Simulation summary

1. ordered Sn0.5Si0.5O2 (space group C222_1): GGA-PBEsol cell volume per atom 16 Å³/atom
2. InSc3YN5 (space group I4mm): PET-OMat-S+D3(BJ) (machine-learned potential) cell volume per atom 12 Å³/atom
3. AgIn (space group P3m1): GGA-PBEsol cell volume per atom 20 Å³/atom
4. Ga4InAlSe3S3 (space group Cm): LDA cell volume per atom 23 Å³/atom
5. ordered In0.5Sc0.5N (space group P3m1): PET-OMAD-S (machine-learned potential) cell volume per atom 15 Å³/atom
6. CdSb-type ZnSb: GGA-PBE cell volume per atom 25 Å³/atom [lab value: volume 24.41 Å³/atom (diffraction)]
7. CsRbF2 (space group P4/mmm): GGA-PBE cell volume per atom 26 Å³/atom
8. scheelite ZrGeO4: PET-OMat-S (machine-learned potential) cell volume per atom 11 Å³/atom [lab value: volume 10.41 Å³/atom (diffraction)]
9. Au (space group R-3m): GGA-PBE cell volume per atom 18 Å³/atom [lab value: Au (Fm-3m): volume 16.88 Å³/atom (293 K, diffraction)]
10. ordered ZnSe0.5Te0.5 (space group P3m1): PET-OMAD-S (machine-learned potential) cell volume per atom 25 Å³/atom
11. ordered Ga0.75Al0.25As (space group Cm): PET-OMat-S (machine-learned potential) cell volume per atom 24 Å³/atom
12. ordered Hf0.75Zr0.25O2 (space group P-42m): PBEsol+U cell volume per atom 11 Å³/atom
13. Ba2TiO4 (space group I4/mmm): rigid-ion Morse (force field) cell volume per atom 15 Å³/atom [lab value: Ba2TiO4 (P21/c): volume 17.65 Å³/atom (diffraction)]
14. PdTiSi2 (space group P2_1/m): GGA-PBEsol cell volume per atom 15 Å³/atom
15. SnTiS4 (space group P2/m): vdW-DF cell volume per atom 24 Å³/atom
16. MgO: PBE+D3(BJ) cell volume per atom 10 Å³/atom [lab value: volume 9.34 Å³/atom (diffraction)]
17. NbSiC2 (space group R3m): SevenNet-l3i5 (machine-learned potential) cell volume per atom 12 Å³/atom
18. rock-salt SrSe (space group Fm-3m): PET-OMat-S (machine-learned potential) cell volume per atom 31 Å³/atom [lab value: volume 30.23 Å³/atom (diffraction)]
19. InNa3 (space group Fm-3m): PET-OMat-S (machine-learned potential) cell volume per atom 30 Å³/atom
20. B2GaAl2P5 (space group R3m): PET-MAD-S 1.6 (machine-learned potential) cell volume per atom 17 Å³/atom
21. Li2Ga2SiGe (space group P-4m2): PET-OMat-S (machine-learned potential) cell volume per atom 17 Å³/atom
22. NiAs-type MoN: LDA cell volume per atom 10 Å³/atom [lab value: MoN (P63mc): volume 10.01 Å³/atom (diffraction)]
23. ordered Si0.25Ge0.75 (space group P-4m2): SevenNet-l3i5 (machine-learned potential) cell volume per atom 23 Å³/atom
24. Zn4Na4SiCSe2 (space group I4mm): GGA-PBEsol cell volume per atom 19 Å³/atom
25. NiFe2Co (space group P-6m2): GGA-PBE cell volume per atom 11 Å³/atom
26. HfZrSn2O8 (space group P-1): GGA-PBEsol cell volume per atom 12 Å³/atom
27. Pt4Ni2Si3 (space group Amm2): AM05 cell volume per atom 13 Å³/atom
28. SnTi3Se8 (space group P-3m1): LDA cell volume per atom 22 Å³/atom
29. spinel ZnIn2O4 (space group Fd-3m): GGA-PBEsol cell volume per atom 13 Å³/atom
30. ordered Sn0.25Si0.125Ge0.625 (space group Cm): GGA-PBE cell volume per atom 26 Å³/atom
31. AlInMgO4 (space group R3m): MACE-MPA-0 (machine-learned potential) cell volume per atom 12 Å³/atom
32. Fe3Co3LiSi4 (space group R3m): GGA-PBE cell volume per atom 12 Å³/atom